DFT results

[vdW-DF-cx] ScInO3 [R3c] (remark: doubtful: it includes the strain energy of another functional's geometry): E_form = -2.70 eV per atom
[PBEsol] double perovskite LiSr2ReO6 [I4/m], (100)-oriented surface, film 11.0 angstroms in thickness: electron affinity (EA) = 4.92 eV
[PBEsol] CaHgGeSb2 [P-6m2], Sc_Ca, 1 in every 6 substituted: energy of substitution = 0.03 eV
[rigid-ion Morse (force field)] MgZn4O5 [C2/m], (100)-oriented surface, film 13.0 angstroms in thickness: surface formation energy = 2.73 J/m2
[PBE+D3(BJ)] Bi2Te3 [R-3m], nanosheet, 1 monolayer: calculated energy band gap = 1.06 eV; vs measured: Bi2Te3 (rhombohedral tetradymite, R-3m): band gap = 0.14 eV (film, 10 layers, 300 K, ARPES)
[PBE] CaN2 [I4/mmm], Hf_Ca, 1 in every 8 substituted: DOS near E_F (about ±0.4 eV) = 0.424 states/eV per atom
[PBE] PdSi [P4/nmm], (101)-oriented surface, film 11.3 angstroms in thickness: mean NN distance = 2.453 Å, vertical distance between the film's topmost and bottommost nuclei = 10.30 Å, smallest interatomic separation = 2.417 Å
[PET-OMat-S (machine-learned potential)] AlAs, (110)-oriented surface, film 4.1 angstroms in thickness: surface formation energy = 0.58 J/m2